Simulation summary

The (100) surface of Y4As2O in I4/mmm was studied in r²SCAN+rVV10, where its E_surf equals 0.86 J m⁻².
HfTa5Mo6 in Immm was studied in DFT (r2SCAN), where its bulk elastic modulus equals 224 GPa.
La2O4SeSi in Pbcm was studied in an estimate of Ce³⁺'s light (r²SCAN+U ΔSCF and a learned potential's force constants), where its estimated Stokes shift for trivalent cerium equals 0.14 eV and its estimated PL linewidth of each Ce(III) doublet component at T = 300 K equals 146 meV.
Within DFT (r2SCAN), Ga2NiY(021) in Cmcm (non-spin-polarized) is found to have an E_surf of 1.45 J m⁻².
Within r²SCAN, against HSE06's band edges, interstitial H in LiMgAlSe3 in Cc is found to have a donor CTL below the CB minimum of 1.69 eV, an energy of the defect's acceptor level (E_VBM = 0) of 2.17 eV, a trap depth of the deepest defect level, relative to the nearest band edge of 1.69 eV and a formation energy of H_i⁺ at the VBM of -0.24 eV.
Within DFT (r2SCAN), Ba3In2O5Te in P4/mmm (remark: no self-trapped carrier was found) is found to have an E_ST (electron) of 0.00 eV.
Within DFT (r2SCAN), ClLiO3S in C2/m is found to have an average volume per atom of 17.2 Å³ per atom.
Ga2Ho6Tl(101) in Immm was studied in DFT (r2SCAN), where its E_surf equals 1.18 J m⁻².
Within PBE0, F48Hf8PdZn7 in R-3 is found to have an E_f of -3.38 eV per atom.
HfN2Sc in C2/m was studied in DFT (r2SCAN), where its average volume per atom equals 11.4 Å³ per atom.
Within DFT (r2SCAN), Ca2TiRuO6 in P21/c (remark: the magnetic order is undecided) is found to have a min(E_non-FM) − E_FM of 0.0 meV per magnetic atom.
Ca4In2N(105) in I4_1/amd was studied in DFT (r2SCAN), where its work function equals 2.76 eV.
CaCN2 in R-3m was studied in DFT (r2SCAN), where its theoretical smallest direct gap equals 4.84 eV.
Within r²SCAN+rVV10, Al5Li(11-21) in P6/mmm is found to have an E_surf of 0.78 J m⁻².
spinel Fe2MnO4 in Fd-3m (start: r²SCAN+U) was studied in spin-polarised G0W0 from r²SCAN+U, where its E(lowest empty d) − E_CBM (G0W0, r2SCAN+U starting point) equals 0.00 eV.
An Ag interstitial defect in AsInSeZn in R3m was studied in the study of a defect (r²SCAN+rVV10, against HSE06's band edges), where its E_f(defect) at E_F = (E_V + E_C)/2 for the most favorable chemical potentials equals 1.36 eV and its formation energy of the interstitial with the Fermi level at midgap, referenced to the pure element equals 1.36 eV.
A N interstitial defect in CdCu2SSe3Sn in Cm was studied in r²SCAN, against HSE06's band edges, where its donor CTL below the CB minimum equals 0.33 eV and its trap depth of the deepest defect level, relative to the nearest band edge equals 0.33 eV.
Ge3Ti2 in Cmce was studied in DFT (r2SCAN), where its energy cost of the most favourable interchange of two atoms of different species equals 1.88 eV.
HfMoGe in Pnma was studied in r²SCAN, quasi-harmonic to first order, where its r2SCAN-calculated average linear thermal expansivity at T = 300 K equals 7.0 ppm/°C, its mean linear CTE (300–1000 K, r2SCAN) equals 7.4 ppm/°C, its mode-averaged Grüneisen parameter at 300 K calculated with the r²SCAN functional equals 1.70 and its α_V B_T (300 K, r²SCAN) equals 3.89 MPa/K.
spinel Ga2O4Zn(100) was studied in r²SCAN+U, where its E_surf equals 1.38 J m⁻².
Within the study of a defect (r²SCAN, against HSE06's band edges), a H interstitial defect in OSi2Sr6 in P2_1/c is found to have an E_f(defect) at E_F = (E_V + E_C)/2 for the most favorable chemical potentials of -0.08 eV.
Within DFT (r2SCAN), AuBiK2 in Cmcm is found to have a theoretical density of 5.67 g/cm^3, an energy relative to the most stable decomposition products of -30 meV atom⁻¹ and a cohesive energy (E_coh) of 2.37 eV per atom.
Within DFT (r2SCAN), CoTcTi2 in Fm-3m is found to have a bulk elastic modulus of 189 GPa.
Mn4Si7(112) in P-4c2 (non-spin-polarized) was studied in DFT (PBEsol), where its E_surf equals 2.63 J m⁻².